Within r2SCAN+rVV10, PbYCl5 [P21/c, #14] is found to have a formation energy of -2.2 eV/atom.

Within r2SCAN+rVV10, CoFeTe2 [P-3m1, #164] is found to have a formation energy of 0.0 eV/atom.

BiScSe3 [Pnma] was studied in DFT (PBE), where its formation energy equals -1.0 eV/atom.

Within r2SCAN+rVV10, Na2Cu4OSe2 [I4/mmm, #139] is found to have a formation energy of -0.6 eV/atom.

ilmenite-type ZnSnO3 was studied in DFT (r2SCAN), where its formation energy equals -1.7 eV/atom.

Li2CaBeN2 [P-421m] was studied in DFT (r2SCAN), where its formation energy equals -0.8 eV/atom.

LiAuO2 [C2/m, #12] was studied in DFT (r2SCAN), where its formation energy equals -0.9 eV/atom.

HgCdSe2 [I-42d, #122] was studied in r2SCAN+rVV10, where its formation energy equals -0.5 eV/atom.

Within hybrid DFT (HSE06), zabuyelite (Li2CO3) is found to have a formation energy of -2.0 eV/atom. In the lab, it shows a formation enthalpy of -1200 kJ/mol (thermochemical compilation).

Within DFT (PBE), SmBS3 [Pna21, #33] is found to have a formation energy of -1.2 eV/atom.

Nb2O3I4 [C2, #5] was studied in HSE06+D3, where its formation energy equals -1.5 eV/atom.

Within DFT (LDA), Cu2MgO4 [C2/c, #15] is found to have a formation energy of -1.3 eV/atom.

cubic Laves phase LaFe2 was studied in DFT (r2SCAN), where its formation energy equals 0.2 eV/atom.

Within r2SCAN+rVV10, CsCa(OH)3 [P1, #1] is found to have a formation energy of -1.8 eV/atom.

Within r2SCAN+rVV10, Na2WBr6 [R-3, #148] is found to have a formation energy of -1.1 eV/atom.

Mn4Sc3N8 [R-3m, #166] was studied in DFT (r2SCAN), where its formation energy equals -1.1 eV/atom.

PuPd3B2 [P6/mmm, #191] was studied in DFT (PBE), where its formation energy equals -0.3 eV/atom.

Within DFT (r2SCAN), LiIrO3 [Fddd, #70] is found to have a formation energy of -1.2 eV/atom.

Within DFT (r2SCAN), UNpWB6 [Pbam] is found to have a formation energy of -0.6 eV/atom.

Within DFT (r2SCAN), Hg2PdPtTe4 [P-3m1] is found to have a formation energy of -0.2 eV/atom.

Ba2FeTcO6 [P63mc, #186] was studied in DFT (r2SCAN), where its formation energy equals -2.3 eV/atom.

Within r2SCAN+rVV10, NiRuTaTe2 [P1, #1] is found to have a formation energy of -0.4 eV/atom.

Within r2SCAN+D4, Sc2SbS3I3 [P21/m, #11] is found to have a formation energy of -1.3 eV/atom.

Sr2Fe2O5 [Pnma, #62] was studied in r2SCAN+U, where its formation energy equals -2.4 eV/atom. In the lab, Sr2Fe2O5 (Ima2) shows a formation enthalpy of -509.6 kcal/mol, or -2.455 eV/atom (298 K).

Within DFT (r2SCAN), NaHSe [Ama2, #40] is found to have a formation energy of -0.7 eV/atom. Measurements on NaHSe (phase not stated) find a formation enthalpy of -27.8 kcal/mol (298 K).

NiRuOF6 [Cm] was studied in r2SCAN+U, where its formation energy equals -1.8 eV/atom.

Na3Ca2Ru2Si2 [I4/mmm, #139] was studied in DFT (r2SCAN), where its formation energy equals -0.5 eV/atom.

Within r2SCAN+rVV10, W2MoO2Br11 [P1] is found to have a formation energy of -0.9 eV/atom.

Within DFT (PBE), NaBa4Sb3O12 [Im-3m, #229] is found to have a formation energy of -2.1 eV/atom.

Within DFT (r2SCAN), CdRhO3 [R-3, #148] is found to have a formation energy of -1.0 eV/atom.

Within r2SCAN+U, Lu2O3 [R-3c, #167] (spin-paired calculation) is found to have a formation energy of -3.9 eV/atom. Experiment gives Lu2O3 (C-type cubic (bixbyite), Ia-3) a formation enthalpy of -1880 kJ/mol (298 K).

KAuS2 [Cmcm, #63] was studied in DFT (r2SCAN), where its formation energy equals -0.7 eV/atom.